Simulation summary

Task: estimate the GGA-PBE result for Ba2 O6 Sn1 Ti1 [P4/mmm] (started as Pmm2).
Answer: energy per atom referenced to the P4/mmm structure 0.03 meV atom⁻¹

Task: estimate the PET-MAD-S 1.6 (machine-learned potential) result for hafnium(III) nitride [P6_3/mmc].
Answer: mean atomic volume 11 Å3/atom
As measured, HfN (Fm-3m) has a volume of 11.53 Å³/atom (diffraction).

Task: estimate the GGA-PBE result for Cd2 Mo1 O8 W1 [P2] (+2.4% uniaxial strain along [001]) (remark: doubtful).
Answer: hole effective mass m_h* harmonically averaged over directions 1.901 m0

Q: What does GGA-PBE give for SnSiGe2 [R3m] (+2% biaxial strain in the (0001) plane)?
A: The ε_⊥ (normal to the (0001) plane) is -0.773 %.

Task: estimate the LDA result for Ruddlesden-Popper dibarium stannate [I4/mmm] (remark: doubtful: it includes the strain energy of another functional's geometry).
Answer: ΔE_f -2.8 eV per atom

Q: What does PET-OMat-S (machine-learned potential) give for Ge3 Pd5 Ru1 [Amm2] (remark: without LO-TO splitting)?
A: The highest optical phonon frequency at Γ is 263 cm-1.

Q: What does GGA-PBEsol give for Co6 Nb1 W1 [P-6m2] (no spin)?
A: The density of states within about 0.2 eV of the Fermi energy is 1.017 states/eV per atom.

Q: What does r²SCAN give for Cr1 Mo1 O7 Sr3 [I4mm]?
A: The magnetic moment is 0.0 μ_B/atom.

Task: estimate the PBE+D3(BJ) result for O2 Sn1 Zn1 [P4mm].
Answer: ΔE_f -1.1 eV per atom

Task: estimate the GGA-PBEsol result for manganese gallium oxide [Fd-3m] (-1.5% uniaxial strain along [110]).
Answer: m_e* 0.27 m0

Task: estimate the GGA-PBEsol result for Hf1 O8 Sn3 [P-42m].
Answer: lowest Γ-point phonon frequency excluding acoustic modes (imaginary reported as negative) -149.1 cm-1, average ε_∞ 5.264 and long-wavelength refractive index n_∞ averaged over polarisation directions 2.294

Task: estimate the GLLB-SC result for Ba2BiSbO6 [Fm-3m].
Answer: m_e* 0.36 m0

Task: estimate the GGA-PBEsol result for CsPbI2Br perovskite [P4/mmm].
Answer: D_calc 4.857 g/cm3, mean NN distance 3.282 Å, unit-cell parameter a 6.281 Å, unit-cell parameter c 5.839 Å and minimum pair distance r_min around Pb sites 2.920 Å

Task: estimate the GGA-PBEsol result for Ge1 Si1 Ta1 Ti1 [Pm].
Answer: density of states within about 0.2 eV of the Fermi energy 0.539 states/eV per atom

Q: What does MACE-MPA-0 (machine-learned potential) give for Hf2 Nb1 O8 Zr1 [R3m] (remark: without LO-TO splitting)?
A: The highest optical phonon frequency at Γ is 607 cm-1.

Q: What does MACE-MPA-0 (machine-learned potential) give for In2Ga2AlAs5 [Cm] (+0.5% uniaxial strain along [001])?
A: The mean atomic volume is 26 Å3/atom.

Task: estimate the GGA-PBE result for N2 Nb1 Ti1 [P4/mmm] (+0.75% biaxial strain in the (001) plane).
Answer: unit-cell parameter a 3.097 Å, unit-cell parameter c 4.309 Å, D_calc 6.781 g/cm3, mean NN distance 2.154 Å, smallest first-neighbour distance of titanium 2.154 Å and maximum distance from Ti to its first-shell neighbors 2.190 Å

Q: What does GGA-PBE give for Ba1 F2 O2 Zr1 [R3m]?
A: The computed minimum vertical band gap is 4.199 eV.

Task: estimate the LDA result for ordered W0.5Mo0.5O3 [P4cc] (remark: doubtful).
Answer: hole effective mass m_h* harmonically averaged over directions 1.394 m0

Task: estimate the GGA-PBE result for Lu4AlNbO10 [Cc] (remark: doubtful).
Answer: hole effective mass m_h* harmonically averaged over directions 6.565 m0

Task: estimate the PBE+D3(BJ) result for W4Se5Te3 [Cm] (+1.6% biaxial strain in the (100) plane).
Answer: unit-cell parameter a 26.89 Å, unit-cell edge length b 3.413 Å, unit-cell parameter c 5.906 Å, D_calc 9.501 g/cm3, mean NN distance 2.593 Å and smallest first-neighbour distance of selenium 2.536 Å

Task: estimate the GGA-PBEsol result for Al4 Ta1 Ti1 [F222].
Answer: magnetic moment 0.0 μ_B/atom

Q: What does GGA-PBE give for an atomically thin sheet of Ga1 Sb3 Se4 Te2 (-0.5% biaxial strain in its plane)?
A: The energy relative to the unstrained structure is 0.191 meV atom⁻¹ and the avg. in-plane σ_2D (tension > 0) is -0.241 N/m.

Task: estimate the optB88-vdW result for tetragonal Bi2Pd (-2.4% uniaxial strain along [110]).
Answer: density of states within about 0.2 eV of the Fermi energy 0.425 states/eV per atom, mean carrier speed at the Fermi energy 8.408 10⁵ m/s, energy relative to the unstrained structure 2.380 meV atom⁻¹ and σ (uniaxial, tension positive) -1.143 GPa

Task: estimate the GGA-PBEsol result for Hg1 S1 Se1 Zn1 [R3m] (on the lattice of CdHgSSe).
Answer: mean NN distance 2.493 Å and average Zn-site bond length (4 nearest neighbors) 2.531 Å

Q: What does HSE06@PBE give for Ba2SrO3 [P-3m1] (at 1 GPa)?
A: The computed minimum vertical band gap is 3.944 eV.

Q: What does LDA (VWN) give for N3 Nb2 Zr2 [I4/mmm]?
A: The computed band gap E_g is 0.0 eV.

Q: What does MACE-MPA-0 (machine-learned potential) give for O12 Sb3 Sr5 [P-1] (+1.6% uniaxial strain along [010])?
A: The energy relative to the unstrained structure is 1.531 meV atom⁻¹ and the σ (uniaxial, tension positive) is 2.093 GPa.

Q: What does LDA give for ordered GaP0.5As0.5 [Pmn2_1]?
A: The computed minimum vertical band gap is 0.764 eV.
In the lab, GaP0.5As0.5 (alloy, F-43m) shows a smallest direct gap of 2.04 eV (polycrystal, 1e+17 carriers per cm³, 300 K, electroreflectance).

Task: estimate the PBEsol+D3(BJ) result for As1 In6 Sb5 [P3m1] (+3% biaxial strain in the (0001) plane).
Answer: mean atomic volume 34 Å3/atom

Task: estimate the GGA-PBEsol result for Sr2ScNbO6 [P4/mmm] (remark: doubtful).
Answer: m_e* 0.42 m0

Q: What does GGA-PBEsol give for In1 P1 S1 Zn1 [R3m]?
A: The D_calc is 4.477 g/cm3, the mean NN distance is 2.390 Å, the unit-cell parameter a is 4.010 Å, the unit-cell parameter c is 19.44 Å and the average In-site bond length (4 nearest neighbors) is 2.491 Å.